At the GLLB-SC level, C5N4 (R3c) (at 3 GPa) (remark: doubtful) shows a hole effective mass (harmonic mean over directions) of 2.602 m0.
According to DFT-HSE06, Hf2BiSb3 (Fmm2) has a DOS within ~0.2 eV of EF of 0.147 states/eV per atom.
At the DFT-HSE06 level, RbKCdO2 (I4mm) (-1.5% biaxial strain in the (001) plane) shows a computed minimum direct band gap of 2.990 eV, a median optical transition energy E_med of 7.941 eV, an E(ε) − E(0) of 1.570 meV per atom and an average of the two in-plane principal stresses (tension taken as positive) of -0.617 GPa.
At the mTASK level, Cs2SnCl2At2 (I4/mmm) (at 0.5 GPa) shows a hole effective mass (harmonic mean over directions) of 0.335 m0.
At the PBEsol+SOC level, EuFCl (P4/nmm) (+2% uniaxial strain along [001]) shows a highest spin moment of any atom of 6.639 Bohr magnetons and a maximum absolute site-resolved orbital moment m_orb of 0.056 Bohr magnetons.
According to DFT-r2SCAN, Ta2VO6 (P4_2/mnm) (+3% biaxial strain in the (001) plane) (remark: not the ground state) has a highest spin moment of any atom of 2.464 Bohr magnetons, a median optical transition energy E_med of 5.171 eV, an E(ε) − E(0) of 22.13 meV per atom and an average of the two in-plane principal stresses (tension taken as positive) of 10.19 GPa.
At the MACE-MPA-0 (machine-learned potential) level, Cu2ZnSnSTe3 (Cm) shows a lowest Γ-point phonon frequency excluding acoustic modes (imaginary reported as negative) of 51.94 1/cm.
At the DFT-r2SCAN level, MnGe (P213) (+3% uniaxial strain along [001], other dimensions held) shows a DOS within ~0.2 eV of EF of 0.453 states/eV per atom, a degree of spin polarisation around EF of -11.40 % and a highest spin moment of any atom of 2.641 Bohr magnetons. In the lab, unstrained MnGe (B20 cubic, P213) shows an ordered moment of 1.83 μB (for Mn, 10 K, neutron powder diffraction).
At the OFR2 level, Cu3In2Sb (P4/mmm) shows a formation energy from the elements of 0.23 eV/atom.
At the PET-MAD-S 1.6 (machine-learned potential) level, ordered Nb2WSi1.5Ge0.5 (Imma) shows a formation energy from the elements of -0.45 eV/atom.
At the PBEsol+SOC level, KMoBr6 (R-3m) shows a highest spin moment of any atom of 0.871 Bohr magnetons and a maximum absolute site-resolved orbital moment m_orb of 0.101 Bohr magnetons.
According to PBEsol+SOC, AmAs (R-3m) (remark: not the ground state) has a DOS within ~0.4 eV of EF of 1.912 states/eV per atom, a highest spin moment of any atom of 5.758 Bohr magnetons and a maximum absolute site-resolved orbital moment m_orb of 1.150 Bohr magnetons.